Simulation summary

According to r²SCAN, Ti₃In [P4/mmm, no. 123] has a formation energy per atom of -0.14 eV atom⁻¹. According to GFN1-xTB (tight binding), 3R-molybdenum diselenide (-2% [0001] uniaxial strain) (remark: doubtful: it relaxed to a cell whose proportions differ from the given one's by over 8%) has a directional harmonic mean hole mass ⟨1/m_h*⟩⁻¹ of 0.823 m_0, an E_strain of 1.775 meV/atom and a uniaxial stress σ (positive in tension) of -1.509 GPa. In the lab, MoSe2 (P63/mmc) shows a hole mass of 0.6 m_e (monolayer, 80 K, micro-ARPES). At the PET-MAD-S 1.6 (machine-learned potential) level, CaYPd₂Sn₂ [P3̄m1, no. 164] shows a bulk elastic modulus of 60 GPa. According to r²SCAN, MgGa₂HfO₆ [R3, no. 146] has a calculated VBM–CBM gap of 4.38 eV. At the GGA-PBEsol level, CaIrO3-type magnesium metasilicate (-1.2% [100] uniaxial strain) shows an E_strain of 2.326 meV/atom and a uniaxial stress σ (positive in tension) of -7.211 GPa. At the LDA level, Nb₄CrMoB₄ [P4/m, no. 83] shows an atomic volume of 11.4 Å³/atom. According to GGA-PBEsol, Ga₂Al₆N₄Sb₃As [Cm, no. 8] (+4.5% [010] uniaxial strain) has a density of states within about 0.4 eV of the Fermi energy of 0.224 states/eV per atom, an E_strain of 9.188 meV/atom and a uniaxial stress σ (positive in tension) of 3.679 GPa. According to GW (G0W0@r2SCAN), gold(III) chloride (AuCl₃) [P2₁/c, no. 14] has a calculated VBM–CBM gap of 3.15 eV. According to HSE, Ba4Sn [I4/m] has a calculated VBM–CBM gap of 0.00 eV. According to PET-OMat-S (machine-learned potential), Ga₂BPAs₂ [Imm2, no. 44] (+1% (001) biaxial strain) has an atomic volume of 19.3 Å³/atom. At the r²SCAN level, UWN4 [P4/mmm] (+1% biaxial strain in the (001) plane) shows a unit-cell parameter a of 3.632 Å, a c-axis lattice parameter of 5.041 Å, a D_calc of 11.94 g/cm3, an avg. NN distance r_NN of 2.187 Å, a shortest bond length from N to its first coordination sphere of 2.174 Å and a largest N–ligand distance in the first coordination shell of 2.648 Å. At the BEEF-vdW level, Mn3Pd7 [C2/m] (spins ferromagnetic) (remark: doubtful: it includes the strain energy of another functional's geometry) shows a formation energy per atom of -0.23 eV atom⁻¹. At the GGA-PBEsol level, Pt₃Mn₄ [R3, no. 146] (remark: not the ground state) shows a polycrystalline transverse sound velocity of 2.153 km/s and an elastic-constant Debye temperature T_D of 296.6 K. According to LDA, AlInN2 [P3m1] has an elastic stiffness constant C13 of 99.02 GPa, an elastic stiffness constant C33 of 351.7 GPa, an elastic stiffness constant C44 of 65.33 GPa, a Hill-averaged Poisson ratio of 0.295, a Vickers hardness H_V from an empirical formula of 12.00 GPa and a longitudinal sound speed in the polycrystalline material of 7.008 km/s. At the r2SCAN+D3(BJ) level, Ag₂UO₄ [Cmmm, no. 65] shows a lowest optical-branch frequency at the BZ center (negative for an imaginary mode) of -36.38 cm-1. According to rev-vdW-DF2, RuCu₂O₅ [I4mm, no. 107] (-0.8% (001) biaxial strain) has an ε_zz (z normal to the (001) plane) of 1.185 %.